Calculated properties

formula	symmetry	system	experiment	method	remark	result
RhTaO4	P2/c	Pt_{Rh} center, 1 out of 4	-	r2SCAN+rVV10	-	computed max. energy gap near EF 0.868 eV; computed E_gap (HOMO-LUMO) 0.000 eV
Pb3Ti2SnO9	Pmm2	V_{O}^{0} center (site 3 of 6), calculated in a cell of 30 atoms	-	HSEsol	-	computed max. energy gap near EF 2.165 eV; computed E_gap (HOMO-LUMO) 0.778 eV
Cs5CuO2Te	P4/mmm	-	-	r²SCAN	-	computed max. energy gap near EF 0.935 eV; computed E_gap (HOMO-LUMO) 0.935 eV
Sr2H3B5O11	C2	-	-	HSE06	-	computed max. energy gap near EF 7.323 eV; computed E_gap (HOMO-LUMO) 7.323 eV
Cd3HgSe2Te2	Amm2	-	-	HSE06	-	computed max. energy gap near EF 0.820 eV; computed E_gap (HOMO-LUMO) 0.820 eV
Mg3ZnSi2O8	R-3m	-	-	HSE06	-	computed max. energy gap near EF 5.747 eV; computed E_gap (HOMO-LUMO) 5.747 eV
CdZn5O6	Cm	-	-	HSE06	-	computed max. energy gap near EF 1.954 eV; computed E_gap (HOMO-LUMO) 1.954 eV
NaMg7C12	C2/m	closely spaced dopants	-	HSE06	doubtful: the cells may be in different spin or electronic states, so their differences needn't come from the stated change	computed max. energy gap near EF 1.613 eV
Cs2La2SSe3	P3m1	-	-	PBEsol	-	computed max. energy gap near EF 2.127 eV; computed E_gap (HOMO-LUMO) 2.127 eV
CsKO2	C2/c	neutral K vacancy, 32-atom cell	-	HSE06	doubtful: the cell's symmetry or starting geometry may have kept it from a lower structure	computed max. energy gap near EF 2.368 eV; computed E_gap (HOMO-LUMO) 0.564 eV; maximum atom-resolved spin moment 0.210 Bohr magnetons
K2BaMo2O8	R-3m	Cr_{Mo} center, 1 out of 4	-	WC	-	computed max. energy gap near EF 3.066 eV; computed E_gap (HOMO-LUMO) 3.066 eV
AgAlSiTe4	I-4	-	-	PBEsol0	-	computed max. energy gap near EF 2.524 eV; computed E_gap (HOMO-LUMO) 2.524 eV
Rb2Cu2ZrS4	P-1	-	-	HSE06	-	computed max. energy gap near EF 0.823 eV; computed E_gap (HOMO-LUMO) 0.823 eV
beta-HgS	F-43m	Ge substituting for Hg, 1 in 16	HgS (F-43m): optical gap 0.54 eV (film, absorption edge from transmission and reflection)	HSE06	-	computed max. energy gap near EF 0.685 eV; computed E_gap (HOMO-LUMO) 0.685 eV
HgZn7Se8	Pm	neutral Se vacancy (site 5 of 8), 32-atom cell	-	PBE0	-	computed max. energy gap near EF 2.301 eV; computed E_gap (HOMO-LUMO) 2.301 eV
SnHfGe2O7	C2	Ga_{Ge} center, 16.7% Ga-doped	-	GW (G0W0 from HSE06)	doubtful	computed max. energy gap near EF 2.348 eV
Sc3In3Al2N8	C2	Hf substituting for Sc (site 3 of 3), 1 in 6	-	HSE06	-	computed max. energy gap near EF 2.987 eV; computed E_gap (HOMO-LUMO) 0.000 eV
BaInCrF6	P3m1	Zn substituting for In, 1 in 6	-	B3PW91	-	computed max. energy gap near EF 2.600 eV; computed E_gap (HOMO-LUMO) 2.600 eV; total spin magnetic moment of the cell 19 Bohr magnetons; maximum atom-resolved spin moment 2.847 Bohr magnetons
tetragonal SrHfO3	I4/mcm	Ta substituting for Sr, 1 in 8	undoped SrHfO3 (cubic perovskite, Pm-3m): band gap 6.1 eV	LDA	-	computed max. energy gap near EF 3.176 eV; computed E_gap (HOMO-LUMO) 0.324 eV
GeAs2Te4	R-3m	-	-	HSE06	-	computed max. energy gap near EF 0.469 eV; computed E_gap (HOMO-LUMO) 0.469 eV
Zn4SSe3	Cm	V_{Zn}^{0} center (site 2 of 4), calculated in a cell of 32 atoms	-	r²SCAN	-	computed max. energy gap near EF 2.034 eV; computed E_gap (HOMO-LUMO) 0.000 eV
HgZn4Te5	I-4m2	As_{Te} center (site 1 of 3), 1 out of 25	-	HSE06	doubtful: a missing or small moment may come from starting with too little spin, or none	computed max. energy gap near EF 1.494 eV; computed E_gap (HOMO-LUMO) 0.000 eV
Ba3SiO5 (tribarium silicate)	I4/mcm	Zn_{Si} center, 1 out of 4	-	TM	-	computed max. energy gap near EF 3.556 eV; computed E_gap (HOMO-LUMO) 0.000 eV
FrAuSe	Cmcm	-	-	HSE06	-	computed max. energy gap near EF 2.365 eV; computed E_gap (HOMO-LUMO) 2.365 eV
Hg6Zn3TeS5Se3	Cm	large pair separation	-	HSE06	-	computed max. energy gap near EF 0.752 eV; computed E_gap (HOMO-LUMO) 0.752 eV
ScF3	Pm-3m	Sn substituting for Sc, 1 in 8	-	LDA	-	computed max. energy gap near EF 3.268 eV; computed E_gap (HOMO-LUMO) 0.000 eV
CdZn5Te6	R3	-	-	HSE06	-	computed max. energy gap near EF 2.043 eV; computed E_gap (HOMO-LUMO) 2.043 eV
Cs2ScAgF6	Fm-3m	Ag_{Sc}^{0} center, calculated in a cell of 40 atoms	-	PBEsol	-	computed max. energy gap near EF 2.817 eV; computed E_gap (HOMO-LUMO) 0.000 eV
Hg2PCl2	C2/m	-	-	HSEsol	-	computed max. energy gap near EF 2.554 eV; computed E_gap (HOMO-LUMO) 2.554 eV
Ba3SeO6	R-3	-	-	HSE06	-	computed max. energy gap near EF 4.638 eV; computed E_gap (HOMO-LUMO) 4.638 eV
Cs2GeSe3	C2/m	I_{Se} center (site 1 of 3), 1 out of 18	-	DD-RSH-CAM	doubtful	computed max. energy gap near EF 1.696 eV
Al6N2P3As	Cm	-	-	LDA	-	computed max. energy gap near EF 0.583 eV; computed E_gap (HOMO-LUMO) 0.583 eV